Computed values

With AM05, we obtain for ordered GaP<sub>0.8</sub>As<sub>0.2</sub> (R3m, No. 160) a volume of 20.6 Å³/atom. With vdW-DF2, we obtain for Cu<sub>2</sub>SnBr<sub>6</sub> (R-3, No. 148) a volume of 31.1 Å³/atom. Calculations on Mg4SiGeO8 (P3m1) with SCAN+rVV10 yield a volume of 10.5 Å³/atom. With r2SCAN+rVV10, we obtain for SrLa<sub>2</sub>S<sub>2</sub>F<sub>4</sub> (I4/mmm, No. 139) (ε<sub>biax</sub> = +0.5% in the (001) plane) a volume of 18.0 Å³/atom. Calculations on Pt<sub>5</sub>Ag<sub>3</sub> (R-3m, No. 166) with PBEsol yield a volume of 15.4 Å³/atom. Calculations on Ba2BiNbO6 (R-3) with PET-OMat-S (machine-learned potential) yield a volume of 16.3 Å³/atom. Calculations on Ti2WAl9 (Fmmm) with PBEsol yield a volume of 15.2 Å³/atom. Calculations on InAlN2 (Pmn21) (-0.8% uniaxial strain along [010]) with PBEsol yield a volume of 12.7 Å³/atom. With AM05, we obtain for SrN<sub>6</sub> (Fddd, No. 70) a volume of 15.4 Å³/atom. With r2SCAN, we obtain for gallium selenide (GaSe) (Fm-3m, No. 225) a volume of 20.5 Å³/atom. When GaSe (P63/mmc) is measured, the volume is 24.24 Å³/atom (diffraction). With r2SCAN, we obtain for BAl<sub>5</sub>N<sub>4</sub>P<sub>2</sub> (P3m1, No. 156) a volume of 12.1 Å³/atom. With r2SCAN+rVV10, we obtain for Zr<sub>3</sub>S<sub>4</sub>Te<sub>2</sub> (P-3m1, No. 164) a volume of 25.5 Å³/atom. With CHGNet 0.3.0 (machine-learned potential), we obtain for ordered InP<sub>0.5</sub>As<sub>0.25</sub>Sb<sub>0.25</sub> (P3m1, No. 156) (P = 2 GPa) (remark: doubtful: it relaxed to a cell whose proportions differ from the given one's by over 8%) a volume of 27.9 Å³/atom. Calculations on Ba<sub>2</sub>CdTeO<sub>6</sub> (R-3, No. 148) (ε<sub>biax</sub> = +3.6% in the (0001) plane) with r2SCAN+D3(BJ)-ATM yield a volume of 15.2 Å³/atom. Calculations on In (R-3m) with BEEF-vdW yield a volume of 36.6 Å³/atom. When In (I4/mmm) is measured, the volume is 26.02 Å³/atom (diffraction). With r2SCAN, we obtain for V<sub>2</sub>MoFe (F-43m, No. 216) (remark: doubtful) a volume of 13.5 Å³/atom.